Debye temperature, by material and method

### tetragonal InTe
| source | value | notes |
|---|---|---|
| DFT-PBEsol | 168.8 K | calculated |
| r²SCAN+rVV10 | 164 K | calculated |
| experiment | 169 K | single crystal, calorimetric, T^3 term of the specific heat |

### LaFe4P12 (Im-3)
| source | value | notes |
|---|---|---|
| DFT-r2SCAN | 686 K | calculated |
| experiment | 670 K | polycrystal, calorimetric, relaxation calorimetry |

### zinc-blende ZnSe (F-43m)
| source | value | notes |
|---|---|---|
| DFT (LDA) | 282.4 K | calculated |
| WC | 272.8 K | calculated |
| DFT-r2SCAN | 283.3 K | calculated |
| MACE-MPA-0 (machine-learned potential) | 264.7 K | calculated |
| DFT-PBEsol | 273.9 K | calculated |
| experiment | 275 K | low-temperature limit |
| experiment | 271 K | - |
| experiment | 273 K | cubic, 300 K |
| experiment | 276 K | - |

### IrTe2 (C2/m)
| source | value | notes |
|---|---|---|
| DFT-r2SCAN | 261 K | calculated |
| experiment | 240 K | polycrystal, calorimetric, low-temperature specific heat |

### LaIr2B2 (Fddd)
| source | value | notes |
|---|---|---|
| DFT-r2SCAN | 304 K | calculated |
| experiment | 274 K | ceramic, calorimetric, specific heat |

### Heusler Ni2HfAl (Fm-3m)
| source | value | notes |
|---|---|---|
| DFT (LDA) | 315 K | calculated |
| PET-OMAD-S (machine-learned potential) | 308.6 K | calculated |
| DFT-r2SCAN | 317 K | calculated |
| DFT-PBEsol | 324.9 K | calculated |
| experiment | 287 K | calorimetric, low-temperature specific heat |

### Fe3Ga4 (C2/m)
| source | value | notes |
|---|---|---|
| DFT-r2SCAN | 407 K | calculated |
| experiment | 230 K | base-centred monoclinic, calorimetric, specific heat |

### ScPdSi (Pnma)
| source | value | notes |
|---|---|---|
| DFT-PBEsol | 409 K | calculated |
| DFT-r2SCAN | 386 K | calculated |
| PET-OMAD-S (machine-learned potential) | 424.8 K | calculated |
| experiment | 354 K | orthorhombic TiNiSi type, calorimetric, heat capacity |

### β-Mg2SiO4
| source | value | notes |
|---|---|---|
| DFT-r2SCAN | 893 K | calculated |
| experiment | 888 K | β, from elastic constants, from room-temperature mean sound velocity |

### cubic RbCdF3
| source | value | notes |
|---|---|---|
| DFT-r2SCAN | 299 K | calculated |
| LDA+U | 298.5 K | calculated |
| DFT-PBEsol | 286.5 K | calculated |
| SevenNet-0 (machine-learned potential) | 276.9 K | calculated |
| experiment | 294.5 K | perovskite (cubic), 298 K, from elastic constants, from room-temperature elastic constants, Hill average |

### RuIn3 (P42/mnm)
| source | value | notes |
|---|---|---|
| DFT-r2SCAN | 299 K | calculated |
| DFT-PBEsol | 297 K | calculated |
| DFT-HSE06 | 309 K | calculated |
| DFT-PBE | 283 K | calculated |
| DFT (LDA) | 303 K | calculated |
| experiment | 258 K | single crystal, calorimetric, specific heat |

### half-Heusler ZrCoSb (F-43m)
| source | value | notes |
|---|---|---|
| PBE0 | 419 K | calculated |
| DFT-PBEsol | 403.2 K | calculated |
| DFT (LDA) | 410 K | calculated |
| DFT-PBE | 389 K | calculated |
| DFT-HSE06 | 416 K | calculated |
| experiment | 399 K | from elastic constants, from measured speeds of sound |
| experiment | 392 K | polycrystal, from elastic constants, from speeds of sound |
| experiment | 376 K | polycrystal, 96% dense, from elastic constants, from pulse-echo sound velocities |

### LaRhSn (P-62m)
| source | value | notes |
|---|---|---|
| DFT-r2SCAN | 231 K | calculated |
| experiment | 241 K | hexagonal ZrNiAl-type, single crystal, calorimetric, specific heat |

### LuCu4In (F-43m)
| source | value | notes |
|---|---|---|
| DFT-r2SCAN | 335.3 K | calculated |
| BEEF-vdW | 310.3 K | calculated |
| PET-OMat-S (machine-learned potential) | 313.4 K | calculated |
| experiment | 305 K | calorimetric, relaxation calorimetry |

### EuOs4Sb12 (Im-3)
| source | value | notes |
|---|---|---|
| DFT-PBE | 252 K | calculated |
| DFT-r2SCAN | 275 K | calculated |
| PBE0 | 300 K | calculated |
| DFT-PBEsol | 259 K | calculated |
| DFT-HSE06 | 298 K | calculated |
| experiment | 304 K | filled skutterudite, single crystal, calorimetric, with separate Einstein mode |

### CaPtSi3 (I4mm)
| source | value | notes |
|---|---|---|
| DFT-r2SCAN | 364 K | calculated |
| experiment | 370 K | polycrystal, calorimetric, T^3 term of low-temperature specific heat |